Computed values

Ni2GeSi in Pmc2_1 | PBEsol | lattice constant a: 3.387 angstrom | unit-cell parameter b: 5.640 angstrom | c: 5.223 angstrom | ρ: 7.258 g/cm³ | average nearest-neighbor distance: 2.292 angstrom | minimum atomic pair distance r_min: 2.268 angstrom
LiCu3Al4O8 in C2 | PBEsol | lattice constant a: 7.447 angstrom | unit-cell parameter b: 7.562 angstrom | c: 6.394 angstrom
TaNb5As3P3 in Cm | PBEsol | lattice constant a: 11.93 angstrom | unit-cell parameter b: 3.380 angstrom | c: 10.12 angstrom | lattice parameter β (conventional cell): 106.4 deg
orthorhombic KCNS, point defect O_{N}, 1/8 substitution | r2SCAN | lattice constant a: 6.713 angstrom | unit-cell parameter b: 6.659 angstrom | c: 7.502 angstrom | ⟨dNN⟩ at the dopant site: 1.223 angstrom | volume change per atom: -0.042 %
HfVO4 in Pmn2_1, point defect Sb_{V}, 1/4 substitution | r2SCAN | lattice constant a: 3.140 angstrom | unit-cell parameter b: 9.349 angstrom | c: 4.668 angstrom | average distance from the dopant site to its 6 nearest neighbors: 1.996 angstrom | volume change per atom: 2.415 %
Ir7Pt in Cmmm | r2SCAN | lattice constant a: 5.461 angstrom | unit-cell parameter b: 7.729 angstrom | c: 5.464 angstrom
zincite (ZnO), point defect Mg_{Zn}, Mg doping level: 12.5% | PBE | lattice constant a: 3.287 angstrom | c: 5.290 angstrom | average distance from the dopant site to its 4 nearest neighbors: 1.986 angstrom | volume change per atom: -0.273 %
W3MoGeSi7 in Pm, point defect Al_{Si} (site 6 of 7), Al doping level: 14.3% | r2SCAN | lattice constant a: 4.588 angstrom | unit-cell parameter b: 4.560 angstrom | c: 7.919 angstrom | average distance from the dopant site to its 10 nearest neighbors: 2.656 angstrom | volume change per atom: 1.343 %
Si2CGe in R3m, Al substituting for Si (3-fold site), under +0.5% of biaxial strain in the (0001) plane (on the ordered crystal's own axes), 7.14% Al | PBE | lattice constant a: 3.476 angstrom | c: 17.99 angstrom | average distance from the dopant site to its 3 nearest neighbors: 2.189 angstrom | volume change per atom: 0.504 %
TiCo2Al2 in I4mm | PBEsol | lattice constant a: 2.805 angstrom | c: 15.81 angstrom | ρ: 5.863 g/cm³ | average nearest-neighbor distance: 2.464 angstrom | minimum atomic pair distance r_min: 2.446 angstrom
WMo3S4Se4 in P3m1, point defect As_{S} (site 2 of 4), As doping level: 6.25% | PBE+D3(BJ) | lattice constant a: 3.221 angstrom | c: 24.64 angstrom | average distance from the dopant site to its 3 nearest neighbors: 2.515 angstrom | volume change per atom: -0.162 %
MgHgS2 in R3m | LDA | lattice constant a: 4.063 angstrom | c: 19.58 angstrom | ρ: 5.144 g/cm³ | average nearest-neighbor distance: 2.452 angstrom | minimum atomic pair distance r_min: 2.426 angstrom
Ge2SiN4 in I-42d, In substituting for Si, 1 in 4 | r2SCAN | lattice constant a: 6.780 angstrom | c: 6.822 angstrom | average distance from the dopant site to its 4 nearest neighbors: 2.074 angstrom | volume change per atom: 4.835 %
AgBiO2 in R-3m | PBEsol | lattice constant a: 3.646 angstrom | c: 18.91 angstrom | ρ: 7.983 g/cm³ | average nearest-neighbor distance: 2.122 angstrom | avg. distance from Bi to its 6 NNs: 2.383 angstrom
RbTiPBr2 in P-6m2 | PBEsol | lattice constant a: 4.176 angstrom | c: 9.559 angstrom
MnCoNi6 in P4/mmm | PBEsol | lattice constant a: 3.487 angstrom | c: 7.002 angstrom
WHfSe2Te2 in P-6m2, Sb substituting for Te, 1 in 8 | r2SCAN+D3(BJ) (remark: doubtful: the cell's symmetry or starting geometry may have kept it from a lower structure) | lattice constant a: 3.401 angstrom | c: 14.32 angstrom | average distance from the dopant site to its 3 nearest neighbors: 2.992 angstrom | volume change per atom: -3.532 %
Si4Ge3C in P-43m, point defect In_{Si}, 1/16 substitution | PBE | lattice constant a: 5.332 angstrom | ⟨dNN⟩ at the dopant site: 2.295 angstrom | volume change per atom: 1.893 %
Cu3Au-type MnPt3 | PBE | lattice constant a: 3.928 angstrom; vs expt.: a = 3.897 Å (diffraction)
Pt3Pd2 in C2/m, Li substituting for Pd, 1 in 12 | PBEsol | lattice constant a: 8.653 angstrom | unit-cell parameter b: 3.890 angstrom | c: 6.129 angstrom | average distance from the dopant site to its 12 nearest neighbors: 2.717 angstrom | volume change per atom: -0.614 %
Sn3SiO8 in Immm | LDA | lattice constant a: 6.138 angstrom | unit-cell parameter b: 6.515 angstrom | c: 6.499 angstrom | ρ: 6.545 g/cm³ | average nearest-neighbor distance: 1.891 angstrom | avg. distance from Si to its 6 NNs: 1.831 angstrom
In2AlN2P in P3m1, Ge substituting for P (next to 3 Al and 1 In), 1 in 6 | PBEsol | lattice constant a: 3.587 angstrom | c: 18.09 angstrom | average distance from the dopant site to its 4 nearest neighbors: 2.426 angstrom | volume change per atom: 0.522 %
SrGaGeH in P3m1, Na substituting for Sr, 1 in 9 | PBEsol | lattice constant a: 4.194 angstrom | c: 4.929 angstrom | average distance from the dopant site to its 3 nearest neighbors: 2.423 angstrom | volume change per atom: 0.053 %
chalcopyrite AgAlTe2 | PBE | lattice constant a: 6.409 angstrom | c: 12.24 angstrom | ρ: 5.152 g/cm³ | average nearest-neighbor distance: 2.699 angstrom | avg. distance from Al to its 4 NNs: 2.661 angstrom; vs expt.: a = 6.296, c = 11.83 Å (chalcopyrite)
Nb2C in P-3m1, point defect Ti_{Nb}, 1/18 substitution | PBE | lattice constant a: 3.130 angstrom | c: 4.981 angstrom | average distance from the dopant site to its 3 nearest neighbors: 2.172 angstrom | volume change per atom: -0.407 %
TiTaNb2N4 in P3m1, under +1.5% of biaxial strain in the (0001) plane | PBEsol | lattice constant a: 2.990 angstrom | c: 10.74 angstrom
spinel Sn3N4 in Fd-3m, point defect O_{N}, O doping level: 12.5% | PBE | lattice constant a: 9.236 angstrom | average distance from the dopant site to its 4 nearest neighbors: 2.260 angstrom | volume change per atom: 3.130 %
Ti3NbN4 in Cmmm, C substituting for N (next to 1 Nb and 5 Ti), 12.5% C | r2SCAN | lattice constant a: 6.087 angstrom | unit-cell parameter b: 8.601 angstrom | c: 3.032 angstrom | average distance from the dopant site to its 6 nearest neighbors: 2.115 angstrom | volume change per atom: 0.772 %
ScTaO4 in Pc | PBEsol | lattice constant a: 5.011 angstrom | unit-cell parameter b: 5.073 angstrom | c: 5.141 angstrom
B2 IrAl, point defect Ge_{Al}, Ge doping level: 6.25% | r2SCAN | lattice constant a: 2.998 angstrom | average distance from the dopant site to its 8 nearest neighbors: 2.583 angstrom | volume change per atom: 0.481 %
graphite (C) in P6_3/mmc | rev-vdW-DF2 | lattice constant a: 2.466 angstrom | c: 6.582 angstrom; vs expt.: a = 2.46, c = 6.73 Å (graphite)
InCu3O2 in R-3m | PBEsol | lattice constant a: 5.735 angstrom | c: 9.732 angstrom